Ga2Al8P4Sb5As (space group C2, No. 5), +2% biaxial strain in the (001) plane, other dimensions held by HSE06 -> calculated minimum direct band gap 1.318 eV, strain-induced change in total energy 8.930 meV/atom, average in-plane stress (tensile positive) 2.873 GPa
Pb2CdO3 (space group I4/mmm, No. 139) by HSE12 -> calculated minimum direct band gap 2.270 eV, hole effective mass mh* harmonically averaged over directions 0.550 mₑ
ZrS2 (space group P-6m2) by HSE06+D3(BJ) -> calculated minimum direct band gap 1.660 eV
karrooite (MgTi2O5) (space group Cmcm) by SG4 -> calculated minimum direct band gap 2.845 eV [expt.: band gap 3.4 eV (pseudobrookite)]
dinitrogen monoxide (space group Pnma, No. 62), at 6 GPa by DD-RSH-CAM -> calculated minimum direct band gap 10.19 eV
GeSi2O6 (space group C222, No. 21) by HSE06@PBE -> calculated minimum direct band gap 6.711 eV
YTaN2O (space group P3221) by HSE06 -> calculated minimum direct band gap 2.975 eV [expt.: YTaN2O (alloy, Pnma): band gap 2.1 eV (diffuse reflectance)]
Na2PbSiSe4 (space group I-42m), on the lattice of Na2BaSiSe4 by HSE12s -> calculated minimum direct band gap 2.415 eV
MgPb4SSe4 (space group I4/m, No. 87), at 6 GPa by HSE06 -> calculated minimum direct band gap 1.250 eV, hole effective mass mh* harmonically averaged over directions 0.173 mₑ
CdPb4S5 (space group I4/mmm), +2% uniaxial strain along [100] by evGW@r2SCAN -> calculated minimum direct band gap 1.327 eV
SiC2N4 (space group Pn-3m), +3.6% biaxial strain in the (111) plane, other dimensions held by DD-PBE0 (remark: doubtful: the step to a band edge, which was taken from another method's bands, may not hold here) -> calculated minimum direct band gap 7.255 eV
stibnite antimony(III) sulfide (space group Pnma, No. 62), +2.25% shear strain between [001] and [010] by rev-vdW-DF2 -> calculated minimum direct band gap 1.218 eV [expt.: unstrained Sb2S3 (Pnma): smallest direct gap 1.72 eV (single crystal, direct, optical absorption)]
Mg4CdSnS6 (space group P2/m) by SCAN0 -> calculated minimum direct band gap 3.641 eV
SrSi4O9 (space group P-6c2, No. 188), on the lattice of BaSi4O9 by HSE06 -> calculated minimum direct band gap 6.263 eV
Al4Se4TeS (space group Pmm2, No. 25), -3% biaxial strain in the (100) plane by HSE06 -> calculated minimum direct band gap 3.161 eV
lead zirconium oxide (space group Amm2, No. 38), -1.5% uniaxial strain along [001] by HSE06 -> calculated minimum direct band gap 3.961 eV, hole effective mass mh* harmonically averaged over directions 0.560 mₑ, strain-induced change in total energy 1.523 meV/atom, uniaxial tensile stress (negative in compression) -2.249 GPa
V4Fe2NiPtSn4 (space group I-4, No. 82), on the lattice of Nb4Fe2NiPtSn4 by SCAN0 -> calculated minimum direct band gap 1.927 eV
C6H28N6S6Si2 (space group P-1, No. 2) by DD-r2SCANH -> calculated minimum direct band gap 5.811 eV
Ag2MgSiO4 (space group I-4, No. 82), at 4 GPa by HSE06 -> calculated minimum direct band gap 2.829 eV
CdHgZn4Te6 (space group P3m1) by r2SCAN -> calculated minimum direct band gap 0.808 eV
C13H10P4O5 (space group C2, No. 5) by rVV10 -> calculated minimum direct band gap 1.968 eV
strontium orthogermanate (space group I4/mmm, No. 139) by PBEsol -> calculated minimum direct band gap 3.187 eV
NaNbWO6 (space group P-421m, No. 113) by r2SCAN -> calculated minimum direct band gap 2.819 eV
PbNa2GeO4 (space group I222, No. 23) by SCAN0 -> calculated minimum direct band gap 5.294 eV